Calculated properties

Crystal & Symmetry & Theory & Result & experiment \\
\hline
CaMg$_4$Ir & Cmcm, #63 & r2SCAN & shear modulus μ 25 GPa; modulus of elasticity in tension 63 GPa & - \\
ordered TiSb$_{0.5}$P$_{0.5}$ & P6$_3$/mmc, #194 & r2SCAN & theoretical density 5.72 g/cm³; energy relative to competing phases -62 meV/atom; cohesive energy (E$_{coh}$) 4.83 eV/atom; Fermi-level density of states 0.35 per eV per atom & - \\
Ruddlesden-Popper Ca$_3$Ti$_2$O$_7$ & - & HSEsol & computed band-gap energy 4.07 eV & band gap 3.94 eV (single crystal, 300 K, optical absorption) \\
CdInSbSe & R3m, #160 & r²SCAN+rVV10 & maximum directional lattice thermal conductivity at 300 K from the Boltzmann transport equation with r2SCAN 5.96 W m-1 K-1 & - \\
Y$_3$Pd$_2$ & R$\bar{3}$, #148 & r²SCAN+rVV10 & transport spin polarisation P$_t$ (negative for minority spin) 0.00 %; rms electron velocity at the Fermi level 1.83 10⁵ m/s; lowest Drude plasma frequency in any crystal direction 1.78 eV; ρλ product 27.2 10⁻¹⁶ Ω m²; ρλ along the best axis 22.0 10⁻¹⁶ Ω m²; resistivity–mean free path product along the least favorable axis 30.8 10⁻¹⁶ Ω m² & - \\
Cu$_2$Mg(PO$_4$)$_2$ & P1, #1 & Boltzmann equation in r²SCAN+U+rVV10 & wave-like tunneling fraction of the lattice thermal conductivity at 300 K from the Boltzmann transport equation with r2SCAN+U 4.25 %; mean relative phonon linewidth at 300 K (dispersion-corrected r2SCAN+U) 1.71 % & - \\
ruthenium tetraboride (RuB$_4$) & Pmmn, #59 & r2SCAN & theoretical density 5.93 g/cm³; energy relative to competing phases 98 meV/atom; cohesive energy (E$_{coh}$) 6.28 eV/atom; Fermi-level density of states 0.05 per eV per atom & - \\
CuPt$_2$Se$_4$ & P2/m, #10 & r²SCAN+rVV10 & computed band-gap energy 0.00 eV & - \\